Simulation summary

formula & symmetry & system & functional & remark & result & expt. \\
\hline
SiO$_2$ & No. 82 & - & r2SCAN meta-GGA & - & cell volume per atom 14 Å3/atom & SiO2 (P3221): volume 12.56 Å³/atom (diffraction) \\
Pb$_4$Sn$_2$Sb$_2$O$_{13}$ (110) & No. 20 & - & r2SCAN meta-GGA & - & specific surface energy 1.1 J/m2 & - \\
CrP & No. 187 & - & r2SCAN meta-GGA & - & total magnetic moment per atom 0.0 μB per atom & - \\
Lu$_2$Cu$_2$O$_5$ & No. 33 & - & r2SCAN, at 300 K with vibrations & - & vibrationally corrected r²SCAN volume at 300 K 12.57 Å3/atom & volume 12.50 Å³/atom (diffraction) \\
CuP$_2$ & No. 14 & - & r2SCAN meta-GGA & - & volumetric mass density 4.35 g cm⁻³; E$_{hull}$ (compound itself excluded from the hull) -23 meV/atom; cohesive energy of the solid 3.73 eV atom⁻¹ & density 4.2 g/cm³ (CuP2 type, 298 K) \\
SrGe2Br6 & Pa-3 & - & HSE06 hybrid DFT & - & calculated E$_g$ 4.6 eV & - \\
Ti6NbCN6 & R3m & - & r2SCAN meta-GGA & - & volumetric mass density 5.79 g cm⁻³; E$_{hull}$ (compound itself excluded from the hull) 29 meV/atom; cohesive energy of the solid 6.79 eV atom⁻¹; DOS at the Fermi level 0.41 per eV per atom & - \\
Cd$_2$SnSiAs$_4$ & No. 82 & - & HSE06 hybrid DFT & - & total magnetic moment per atom 0.0 μB per atom & - \\
BaBeSi & No. 187 & - & r2SCAN+rVV10 & - & cell volume per atom 24 Å3/atom & - \\
YPO4 & P21/c & (010) surface & r2SCAN meta-GGA & - & specific surface energy 0.7 J/m2 & - \\
Ag3Au2In & R32 & - & phonons alone in r2SCAN, at 300 K & - & electron mean free path λ at 300 K (r2SCAN) 14.5 nm & - \\
NaLi2PO4 & Pmn21 & - & r2SCAN meta-GGA & - & calculated E$_g$ 6.2 eV & - \\
ordered Zr$_{0.5}$Ti$_{0.5}$N & No. 194 & - & HSE06 hybrid DFT & - & formation energy from the elements -1.8 eV atom⁻¹ & - \\
FeCo$_6$Ni & No. 225 & - & r2SCAN meta-GGA & - & cell volume per atom 11 Å3/atom & - \\
InTa$_2$AsSe$_2$ & No. 187 & - & r2SCAN+rVV10 & - & volumetric mass density 9.22 g cm⁻³; E$_{hull}$ (compound itself excluded from the hull) -7 meV/atom; cohesive energy of the solid 5.36 eV atom⁻¹; DOS at the Fermi level 0.26 per eV per atom & - \\
Sr$_4$Ga$_8$Ge$_{15}$ (10-10) & No. 146 & - & r2SCAN+rVV10 & may be polar & specific surface energy 0.9 J/m2 & - \\